Task: estimate the r2SCAN+D3(BJ) result for 2H-WS2 (biaxially strained by +2% in the (0001) plane).
Answer: unit-cell parameter a 3.232 angstrom, c-axis lattice parameter 12.31 angstrom, calculated density 7.395 g/cm3, avg. NN distance r_NN 2.420 angstrom, shortest W–X distance (X in the first shell) 2.420 angstrom and largest W–ligand distance in the first coordination shell 2.420 angstrom
Experiment gives unstrained WS2 (tungstenite, P63/mmc) a = 3.18 Å. Experiment gives unstrained WS2 (tungstenite, hexagonal, P63/mmc) a density of 7.5 g/cm³ (283 K).

Task: estimate the r2SCAN result for Cs2CoS2F in P-3m1 (+0.75% uniaxial strain along [0001]).
Answer: unit-cell parameter a 3.668 angstrom, c-axis lattice parameter 11.43 angstrom, calculated density 5.084 g/cm3, avg. NN distance r_NN 2.641 angstrom, shortest F–X distance (X in the first shell) 2.906 angstrom and largest F–ligand distance in the first coordination shell 2.906 angstrom

Task: estimate the HSE06 result for K2Ca2PAs in P4mm.
Answer: unit-cell parameter a 5.069 angstrom, c-axis lattice parameter 7.600 angstrom, calculated density 2.247 g/cm3 and avg. NN distance r_NN 3.029 angstrom

Task: estimate the r2SCAN result for Zn2Li2AsP in Cm (+2.4% uniaxial strain parallel to [100]).
Answer: unit-cell parameter a 15.34 angstrom, unit cell dimension b 4.052 angstrom, c-axis lattice parameter 7.062 angstrom, calculated density 4.328 g/cm3, avg. NN distance r_NN 2.493 angstrom and shortest Zn–X distance (X in the first shell) 2.417 angstrom

Task: estimate the r2SCAN result for Bi2OS2 in Ibam.
Answer: unit-cell parameter a 6.871 angstrom, unit cell dimension b 11.29 angstrom, c-axis lattice parameter 5.733 angstrom, calculated density 7.438 g/cm3, avg. NN distance r_NN 2.459 angstrom and shortest Bi–X distance (X in the first shell) 2.343 angstrom

Task: estimate the r2SCAN result for BiSb3O8 in C2 (+1% biaxial strain in the (001) plane).
Answer: unit-cell parameter a 12.19 angstrom, unit cell dimension b 4.936 angstrom, c-axis lattice parameter 5.417 angstrom, calculated density 7.402 g/cm3, avg. NN distance r_NN 2.009 angstrom and shortest O–X distance (X in the first shell) 1.977 angstrom

Q: What does r2SCAN give for TaTe4 in P4/mcc?
A: The unit-cell parameter a is 6.618 angstrom, the c-axis lattice parameter is 6.916 angstrom, the calculated density is 7.580 g/cm3, the avg. NN distance r_NN is 2.891 angstrom, the shortest Ta–X distance (X in the first shell) is 2.891 angstrom and the largest Ta–ligand distance in the first coordination shell is 2.891 angstrom.
In experiments on it, a = 6.515, c = 6.811 Å (X-ray diffraction).

Task: estimate the HSE06 result for AlFeLa2O6 in I4/m (biaxially strained by +3% in the (001) plane) (remark: not the ground state).
Answer: unit-cell parameter a 5.593 angstrom, c-axis lattice parameter 7.597 angstrom, calculated density 6.381 g/cm3, avg. NN distance r_NN 2.032 angstrom, shortest Fe–X distance (X in the first shell) 1.943 angstrom and largest Fe–ligand distance in the first coordination shell 2.066 angstrom

Q: What does r2SCAN give for Be2SSe in P-4m2 (under 4.5 GPa pressure)?
A: The unit-cell parameter a is 3.496 angstrom, the c-axis lattice parameter is 4.939 angstrom, the calculated density is 3.550 g/cm3, the avg. NN distance r_NN is 2.121 angstrom, the shortest Be–X distance (X in the first shell) is 2.102 angstrom and the largest Be–ligand distance in the first coordination shell is 2.180 angstrom.

Task: estimate the r2SCAN result for KPtO6I in P312 (-0.75% biaxial strain in the (11-20) plane).
Answer: unit-cell parameter a 5.161 angstrom, c-axis lattice parameter 5.973 angstrom, calculated density 5.474 g/cm3, avg. NN distance r_NN 2.009 angstrom, shortest I–X distance (X in the first shell) 1.909 angstrom and largest I–ligand distance in the first coordination shell 1.911 angstrom

Task: estimate the r2SCAN+D3(BJ) result for GaInS3 in Cmc21 (-3% uniaxial strain parallel to [100]).
Answer: unit-cell parameter a 3.649 angstrom, unit cell dimension b 19.48 angstrom, c-axis lattice parameter 6.191 angstrom, calculated density 4.237 g/cm3, avg. NN distance r_NN 2.320 angstrom and shortest S–X distance (X in the first shell) 2.230 angstrom
When GaInS3 (Cmc21) is measured, a = 3.811, b = 19.06, c = 6.194 Å (on the paper's own axes).

Q: What does HSE06 give for AlBAs2 in P-4m2?
A: The unit-cell parameter a is 3.652 angstrom, the c-axis lattice parameter is 10.77 angstrom, the calculated density is 4.340 g/cm3 and the avg. NN distance r_NN is 2.241 angstrom.

Task: estimate the HSE06 result for Cd5ZnSSe5 in R3 (+0.5% biaxial strain in the (0001) plane).
Answer: unit-cell parameter a 7.423 angstrom, c-axis lattice parameter 20.76 angstrom, calculated density 5.302 g/cm3, avg. NN distance r_NN 2.540 angstrom, shortest Cd–X distance (X in the first shell) 2.543 angstrom and largest Cd–ligand distance in the first coordination shell 2.673 angstrom

Task: estimate the HSE06 result for TlLa2NaTe4 in P2/m.
Answer: unit-cell parameter a 8.056 angstrom, unit cell dimension b 4.652 angstrom, c-axis lattice parameter 8.314 angstrom, calculated density 5.723 g/cm3, avg. NN distance r_NN 3.276 angstrom and lattice parameter β (conventional cell) 108.9 deg

Task: estimate the r2SCAN result for D019 Rh3Mo in P63/mmc.
Answer: unit-cell parameter a 5.461 angstrom, c-axis lattice parameter 4.336 angstrom, calculated density 12.00 g/cm3 and avg. NN distance r_NN 2.680 angstrom
Experiment gives it a = 5.456, c = 4.35 Å (ε, MgCd3 type).

Q: What does r2SCAN give for CsRb2BiF6 in R3?
A: The unit-cell parameter a is 6.866 angstrom, the c-axis lattice parameter is 16.81 angstrom, the calculated density is 4.551 g/cm3, the avg. NN distance r_NN is 2.441 angstrom and the mean bond length at the Rb site for 6-fold coordination is 2.811 angstrom.

Task: estimate the r2SCAN result for SrYAl4 in F-43m.
Answer: unit-cell parameter a 8.037 angstrom, calculated density 3.639 g/cm3, avg. NN distance r_NN 2.998 angstrom and mean bond length at the Al site for 6-fold coordination 2.842 angstrom

Task: estimate the r2SCAN result for SnTa in P213.
Answer: unit-cell parameter a 5.419 angstrom, calculated density 12.51 g/cm3 and avg. NN distance r_NN 2.751 angstrom

Task: estimate the PBEsol result for Co2FeSb in I4/mmm (biaxially strained by -1% in the (001) plane).
Answer: unit-cell parameter a 3.853 angstrom, c-axis lattice parameter 6.762 angstrom, calculated density 9.774 g/cm3, avg. NN distance r_NN 2.563 angstrom, shortest Fe–X distance (X in the first shell) 2.563 angstrom and largest Fe–ligand distance in the first coordination shell 2.725 angstrom

Task: estimate the r2SCAN result for Co2RuScC in P4/mmm (biaxially strained by +1% in the (001) plane).
Answer: unit-cell parameter a 3.875 angstrom, c-axis lattice parameter 4.006 angstrom, calculated density 7.614 g/cm3, avg. NN distance r_NN 2.111 angstrom, shortest Ru–X distance (X in the first shell) 2.003 angstrom and largest Ru–ligand distance in the first coordination shell 2.003 angstrom

Q: What does r2SCAN give for AlBP2 in Pmn21?
A: The unit-cell parameter a is 3.474 angstrom, the unit cell dimension b is 6.324 angstrom, the c-axis lattice parameter is 5.739 angstrom, the calculated density is 2.627 g/cm3 and the avg. NN distance r_NN is 2.077 angstrom.

Task: estimate the r2SCAN result for TiSi4C5 in I-4 (biaxially strained by +3.6% in the (001) plane).
Answer: unit-cell parameter a 7.248 angstrom, c-axis lattice parameter 4.297 angstrom, calculated density 3.240 g/cm3, avg. NN distance r_NN 1.925 angstrom, shortest C–X distance (X in the first shell) 1.908 angstrom and largest C–ligand distance in the first coordination shell 2.053 angstrom

Q: What does r2SCAN give for V2Ir3 in Immm (at 12 GPa)?
A: The unit-cell parameter a is 2.687 angstrom, the unit cell dimension b is 3.619 angstrom, the calculated density is 16.93 g/cm3, the avg. NN distance r_NN is 2.597 angstrom and the ⟨d⟩ from the Ir site to its 12 NNs is 2.664 angstrom.

Task: estimate the r2SCAN+rVV10 result for TlWOBr4 in C2/m (biaxially strained by +1.6% in the (100) plane).
Answer: unit-cell parameter a 12.87 angstrom, unit cell dimension b 3.842 angstrom, c-axis lattice parameter 7.899 angstrom, calculated density 6.510 g/cm3, avg. NN distance r_NN 2.462 angstrom and shortest Tl–X distance (X in the first shell) 3.327 angstrom

Q: What does r2SCAN give for Zn2Mg2S3Se in Pm (+1.6% uniaxial strain parallel to [010])?
A: The unit-cell parameter a is 6.428 angstrom, the unit cell dimension b is 4.024 angstrom, the c-axis lattice parameter is 6.821 angstrom, the calculated density is 3.337 g/cm3, the avg. NN distance r_NN is 2.381 angstrom and the shortest Se–X distance (X in the first shell) is 2.454 angstrom.

Q: What does r2SCAN give for Al3GaIn2N6 in P31m?
A: The unit-cell parameter a is 5.643 angstrom, the c-axis lattice parameter is 5.309 angstrom, the calculated density is 5.267 g/cm3 and the avg. NN distance r_NN is 1.936 angstrom.

Q: What does PBEsol give for Ba2CuO2Cl in R-3m?
A: The unit-cell parameter a is 4.232 angstrom, the c-axis lattice parameter is 28.12 angstrom, the calculated density is 4.633 g/cm3 and the avg. NN distance r_NN is 2.290 angstrom.
Measurements on it find a = 4.264, c = 28.57 Å (X-ray diffraction).

Q: What does r2SCAN+rVV10 give for CoC2N2S2 in C2/m (under 1.5 GPa pressure)?
A: The unit-cell parameter a is 10.48 angstrom, the unit cell dimension b is 3.615 angstrom, the c-axis lattice parameter is 5.835 angstrom, the calculated density is 2.721 g/cm3, the avg. NN distance r_NN is 1.415 angstrom and the shortest S–X distance (X in the first shell) is 1.638 angstrom.
Experimentally, CoC2N2S2 (C2/m) at ambient pressure has a density of 1.955 g/cm³. Experimentally, CoC2N2S2 (C2/m) has a = 10.612, b = 3.709, c = 6.14 Å (1.5 K, neutron powder diffraction, on the paper's own axes).

Q: What does r2SCAN give for LaSF in P-6m2?
A: The unit-cell parameter a is 4.138 angstrom, the c-axis lattice parameter is 4.030 angstrom, the calculated density is 5.279 g/cm3, the avg. NN distance r_NN is 2.634 angstrom and the mean bond length at the S site for 12-fold coordination is 3.125 angstrom.
Experimentally, LaSF (tetragonal PbFCl type, P4/nmm) has a density of 5.54 g/cm³ (298 K, directly measured, not X-ray).

Task: estimate the r2SCAN result for Ca2SnTe3 in Immm (-2% uniaxial strain along [010]).
Answer: unit-cell parameter a 4.529 angstrom, unit cell dimension b 6.257 angstrom, c-axis lattice parameter 13.64 angstrom, calculated density 4.995 g/cm3, avg. NN distance r_NN 3.129 angstrom and shortest Sn–X distance (X in the first shell) 3.129 angstrom

Q: What does r2SCAN give for Al3CoTa2 in R-3m?
A: The unit-cell parameter a is 5.062 angstrom, the c-axis lattice parameter is 11.78 angstrom, the calculated density is 9.560 g/cm3 and the avg. NN distance r_NN is 2.592 angstrom.

Task: estimate the r2SCAN result for AlHfY in P4/nmm.
Answer: unit-cell parameter a 4.303 angstrom, c-axis lattice parameter 7.969 angstrom, calculated density 6.625 g/cm3 and avg. NN distance r_NN 2.997 angstrom